Computed values

Calculations on tetragonal ReMnNb₁₀ [I4/mmm] with r²SCAN yield a V/N of 17.1 Å³ per atom.
With GGA-PBEsol, we obtain for Zr4In2BN [P-3m1] a lowest zone-center optical phonon frequency (negative if imaginary) of 60.88 cm⁻¹, a phonon contribution to the basal-plane electrical resistivity at 300 K of 25.44 μΩ cm, a phonon-limited resistivity along the c axis at 300 K of 75.31 μΩ cm, an electron-phonon coupling constant λ of 0.301 and an electron mean free path at 300 K of 6.530 nm.
With r²SCAN, we obtain for cubic ZrZn₆O₈ [Fm-3m] a static k value of 26.8.
With r²SCAN, we obtain for zinc-blende CdS [F-43m] (+1.5% uniaxial strain along [111], other dimensions held) an E_strain of 1.362 meV per atom and an axial stress under uniaxial loading (tensile positive) of 1.426 GPa.
Calculations on triclinic Zn₂MgSSeTe [P1] with DFT-LDA (remark: doubtful) yield an orientationally averaged effective hole mass (harmonic average) of 0.582 m_0.
Calculations on MgZnS2 [Pmc21] with r²SCAN yield a lowest zone-center optical phonon frequency (negative if imaginary) of 67.60 cm⁻¹, a κl,avg (300 K) of 14.49 W m⁻¹ K⁻¹ and an average lattice thermal conductivity of the isotopically pure crystal at 300 K of 15.10 W m⁻¹ K⁻¹.
Calculations on triclinic PtMnO₄ [P-1] with MS0 yield a net magnetization of 0.00 μB/atom.
Calculations on tetragonal CdAuLaGe₂ [I-4m2] with MACE-MPA-0 (machine-learned potential) yield an E_form of -0.51 eV/atom.
Calculations on cubic AlCoIrZr [F-43m] with rev-vdW-DF2 yield a mean density of states in a window of roughly ±0.2 eV centred on EF of 0.378 states/eV per atom, an average vF of 3.700 10⁵ m/s, a spin polarization near the Fermi level of 62.25 % and a largest atomic spin magnetic moment of 0.957 μ_B.
Calculations on tetragonal AlAg₈ [I4/mmm] ((110) plane strained biaxially by -1.5%) with r²SCAN yield a strain perpendicular to the (110) plane of 2.178 %.
Calculations on tetragonal Ga₂V₂Y [I4/mmm] (pressurized to 10 GPa) with r²SCAN (remark: without LO-TO splitting) yield a highest optical phonon frequency at Γ of 304 cm⁻¹.
With GGA-PBEsol, we obtain for rhombohedral Ba₂TlCsBr₆ [R3] a B0 of 15 GPa.
Calculations on La2CuZnSi2 [P-6m2] with AM05 yield a computed band gap Eg of 0.00 eV.
Calculations on monoclinic PtMo [P2₁/m] with DFT-LDA (remark: doubtful: it includes the strain energy of another functional's geometry) yield an E_form of -0.19 eV/atom.
With r2SCAN+D3(BJ), we obtain for 8H-ZnS [P63mc] (-1.2% biaxial strain in the (10-10) plane) a V/N of 19.0 Å³ per atom. Experimentally, unstrained ZnS (8-layer polytype, P63mc) has a volume of 19.71 Å³/atom (diffraction).
With MACE-MPA-0 (machine-learned potential), we obtain for CdZn2STe2 [I-4m2] (+3% uniaxial strain along [001], other dimensions held) an E_strain of 4.861 meV per atom and an axial stress under uniaxial loading (tensile positive) of 1.809 GPa.
Calculations on monoclinic MnTaS₄ [P2/m] with HSE yield a computed band gap Eg of 0.00 eV.
With r²SCAN, we obtain for chalcopyrite cadmium germanium diarsenide [I-42d] a V/N of 25.3 Å³ per atom.
Calculations on NiO2F2 [P-1] (on the lattice of PdO2F2) with r2SCAN+rVV10 yield a net magnetization of 0.00 μB/atom.
With vdW-DF3-opt1, we obtain for Mg2Hg2Se3Te [P3m1] (+2% biaxial strain in the (0001) plane) (remark: without LO-TO splitting) a highest optical phonon frequency at Γ of 297 cm⁻¹.
Calculations on tetragonal AlAgBa [P4/nmm] (lattice fixed to that of BaAgSn) with r²SCAN yield a mean NN distance of 3.005 Å and an average distance from the Al site to its 4 nearest neighbors of 2.756 Å.
With PET-OMat-S (machine-learned potential), we obtain for hexagonal Cu₅Au [P-62m] a V/N of 12.9 Å³ per atom.
Calculations on orthorhombic ScCa₂C₃ [Immm] with DFT-LDA yield a V/N of 15.5 Å³ per atom.
Calculations on Cs4ZnP2 [R-3m] (+0.8% biaxial strain in the (0001) plane) with GGA-PBEsol (remark: without LO-TO splitting) yield a highest optical phonon frequency at Γ of 409 cm⁻¹.
Calculations on hexagonal bismuth selenide bromide [P6₃mc] ((0001) plane strained biaxially by +0.75%) with r2SCAN+D3(BJ)+SOC yield a computed band gap Eg of 0.74 eV. Experiment gives unstrained BiSeBr (Pnma) an optical gap of 1.54 eV (light polarised E perpendicular to c).
With r²SCAN, we obtain for LiO [P42/mnm] (at 6 GPa) an average ε∞ of 2.553, a direction-averaged n(0) of 1.598 and an optical birefringence (extraordinary minus ordinary) of -0.153.
Calculations on monoclinic ZrSeTe [C2/m] (-0.8% uniaxial strain parallel to [100]) with r2SCAN+rVV10 yield a lowest zone-center optical phonon frequency (negative if imaginary) of 65.04 cm⁻¹.
With r²SCAN, we obtain for monoclinic yttrium zirconate [C2/m] an a-axis length of 6.941 Å, a unit-cell parameter b of 9.440 Å, a lattice parameter c of 5.564 Å, a D_calc of 4.367 g/cm^3, a mean NN distance of 2.026 Å and a β (conventional cell) of 99.83 deg.
With GGA-PBEsol, we obtain for rhombohedral Cu₂PdLa [R3m] a V/N of 18.7 Å³ per atom.
Calculations on wolframite-type GaTaO4 [P2/c] (+2.4% biaxial strain in the (001) plane, other dimensions held) with MACE-MPA-0+D3(BJ) (machine-learned potential) (remark: without LO-TO splitting) yield a highest optical phonon frequency at Γ of 763 cm⁻¹.
With HSE, we obtain for Al3Co2 [P-3m1] (remark: without LO-TO splitting) a highest optical phonon frequency at Γ of 385 cm⁻¹.
Calculations on CaMgSn2O6 [R3] with r²SCAN (remark: doubtful) yield an orientationally averaged effective hole mass (harmonic average) of 3.074 m_0.